DFT results

triclinic C4H8N2O2S (space group P-1) by HSE06+D3 => computed minimum direct band gap 3.608 eV
trigonal Cd2Hg2STe3 (space group P3m1), biaxial ε∥ = +0.5%, (0001) plane by DFT-HSE06 => computed minimum direct band gap 0.260 eV, E_strained − E_unstrained 0.374 meV/atom, average in-plane stress (σxx + σyy)/2 (tensile > 0) 0.363 GPa
trigonal La3Y2ScO9 (space group P3m1) by DFT-r2SCAN (remark: doubtful) => electron effective mass m* 1.74 m_0
Ti2Rh (space group I4/mmm), at 5 GPa by DFT-HSE06 => density of states within about 0.2 eV of the Fermi energy 0.309 states/eV per atom, avg. Fermi velocity vF 5.799 10⁵ m/s
rhombohedral Pb7S3SeTe3 (space group R3m) by DFT-r2SCAN => atomic volume 30.4 Å3/atom
V4MoGe3 (space group I4/mcm) by PET-MAD-S 1.6 (machine-learned potential) => shear modulus (VRH average) 94.16 GPa, polycrystalline Young's modulus (Hill) 239.3 GPa, C11 342.4 GPa, C12 103.8 GPa, C13 95.20 GPa, C33 297.6 GPa
ZrMn6GaPb5 (space group P-6m2) by DFT-HSE06 (remark: not the ground state; doubtful) => enthalpy of formation 0.05 eV atom⁻¹
tetragonal La8As4Sb3P (space group I4/mmm), +1.5% axial strain in the [001] direction by DFT-PBEsol => E_strained − E_unstrained 2.909 meV/atom, uniaxial tensile stress (negative in compression) 2.089 GPa
MnAl (space group Imma), spins ferromagnetic by AM05 => density of states within about 0.4 eV of the Fermi energy 0.920 states/eV per atom, spin polarization P close to the Fermi level -37.46 %, maximum local spin moment 1.758 Bohr magnetons [experiment: MnAl (τ, P4/mmm): ordered moment = 1.94 μB (for Mn)]
rhombohedral Sc3Ag3VSe8 (space group R-3m) by DFT-HSE06 (remark: doubtful: it includes the strain energy of another functional's geometry) => enthalpy of formation -1.16 eV atom⁻¹
tetragonal Hf4ZrBN4 (space group I4/m) by MACE-MPA-0 (machine-learned potential) => enthalpy of formation -1.63 eV atom⁻¹
rhombohedral GeI3 (space group R-3), at 4 GPa by PBE0 => computed minimum direct band gap 3.306 eV
CrGaAl2 (space group I4/mmm) by DFT-PBEsol => enthalpy of formation -0.13 eV atom⁻¹
rhombohedral K5HF4 (space group R-3m) by PET-MAD-S 1.6 (machine-learned potential) => atomic volume 19.4 Å3/atom
monoclinic C8H4N2 (space group P21/c) by rVV10 => electron effective mass m* 2.39 m_0
orthorhombic MoPt2 (space group Immm), at 8 GPa by TM => density of states within about 0.2 eV of the Fermi energy 0.586 states/eV per atom, avg. Fermi velocity vF 5.545 10⁵ m/s
bcc argon (space group Im-3m) by HSEsol => computed minimum direct band gap 10.16 eV [experiment: Ar (Fm-3m): optical gap = 12.06 eV (n=1 exciton in vacuum-ultraviolet absorption)]
cubic TiAg2Al (space group Fm-3m) by EAM (force field) => atomic volume 17.9 Å3/atom
Sc2Zr3N4 (space group P-3m1) by rSCAN => spectral reflectance at 589 nm 39.42 %, n(589 nm) 1.586, extinction coefficient at 589 nm 1.945, n(193 nm) 2.232, extinction coefficient at 193 nm 1.641
rhombohedral Cd3ZnS2Se2 (space group R-3m) by MACE-MPA-0 (machine-learned potential) => atomic volume 21.1 Å3/atom
LaTiP2 (space group R-3m) by DFT-HSE06 (remark: doubtful: it includes the strain energy of another functional's geometry) => enthalpy of formation -1.40 eV atom⁻¹
monoclinic Ti2PtSe6 (space group C2/m), at 4.5 GPa by r²SCAN+D3(BJ) => atomic volume 20.3 Å3/atom
cubic TiRh7 (space group Fm-3m), biaxial ε∥ = -1%, (110) plane by r²SCAN+SOC (remark: doubtful: the k-mesh, or the interpolation on it, may be too coarse) => density of states within about 0.2 eV of the Fermi energy 0.828 states/eV per atom
cubic MnRhPdGa (space group F-43m) by DFT-PBEsol => density of states within about 0.2 eV of the Fermi energy 0.566 states/eV per atom, avg. Fermi velocity vF 4.190 10⁵ m/s, spin polarization P close to the Fermi level -28.44 %, maximum local spin moment 3.677 Bohr magnetons